Calculated properties

Formula	Symmetry	System	Theory	Remark	Result	experimental value
Hf₂Au₈Zn (010)	Immm	9.8 Å thick	GGA-PBEsol	doubtful: the cells may differ in a second way, such as a distortion that only some of them made, so their differences needn't come from the stated change	surface energy per unit area 1.38 J m-2	-
Pd3NiGe4	Pm	neutral Pd vacancy (site 2 of 3), 32-atom cell, from the pure elements	DFT-LDA	doubtful: it includes the strain energy of another functional's geometry	defect formation energy 1.76 eV	-
Ta4NiPt3Si4	P-43m	-	r²SCAN	-	D_calc 12.02 g/cc; average nearest-neighbor distance ⟨dNN⟩ 2.470 Å; a-axis lattice constant 5.892 Å; mean nearest-neighbour (NN) distance of platinum for a coordination number of 8 2.594 Å; mean nearest-neighbour (NN) distance of nickel for a coordination number of 8 2.430 Å	-
phi-AgIn₂	-	Ir_{In}, 1-in-16 replacement	MACE-MPA-0 (machine-learned potential)	-	substitution energy 0.64 eV	-
Ni₂Cu₃Al₃	P-62m	-	GGA-PBEsol	without LO-TO splitting	top zone-centre optical mode 378 cm^-1	-
YCuOSe (100)	P4/nmm	7.7 Å thick	r²SCAN	-	EA 2.25 eV	-
trirutile-type NiTa₂O₆	-	-	OFR2	-	max. atomic spin moment ms 1.598 μ_B	ordered moment 1.93 μB (tri-rutile, for Ni, 2 K, neutron powder diffraction)
NbSiSe	P4/nmm	Ga substituting for Si, 1 in 8	HSE06+D3(BJ)	-	density of electronic states g(E) within roughly 0.4 eV on either side of the Fermi level 0.352 states/eV per atom	-
ScZrRuGa (110)	P4mm	9.2 Å thick	HSE	-	density of electronic states g(E) within roughly 0.2 eV on either side of the Fermi level 0.548 states/eV per atom	-
Hf₂ZrTiIr₈Zn₄	Imm2	-	TM	doubtful: it includes the strain energy of another functional's geometry	ΔHf -0.61 eV per atom	-
Al₆C₃N₂	R-3m	W_{Al} (next to 1 N), 1-in-24 replacement	DFT-LDA	-	theoretical ε(lowest unoccupied) − ε(highest occupied) 0.000 eV	-
beta-Ga2Se3	Cc	-	r²SCAN	-	a-axis lattice constant 6.723 Å; unit-cell parameter b 11.81 Å; unit-cell edge length c 6.693 Å; β angle of the conventional unit cell 108.6 degrees	a = 6.661, b = 11.652, c = 6.649 Å (X-ray powder diffraction, on the paper's own axes)
YCu4As2	P42/mnm	-	r²SCAN	-	cell volume per atom 15.3 A^3/atom	-
Rb₄Mg₂IClBr₆	C2/m	-	HSE	-	mixing energy relative to Rb₂MgClBr₃ and Rb₂MgIBr₃ in the Immm structure -0.538 meV/atom	-
YPdGe2	P21/m	-	GGA-PBEsol	doubtful: it relaxed to a cell whose proportions differ from the given one's by over 8%	density of electronic states g(E) within roughly 0.2 eV on either side of the Fermi level 0.330 states/eV per atom	-
Hf3Pt2Ag3	P-62m	-	r2SCAN-L	-	ΔHf -0.50 eV per atom	-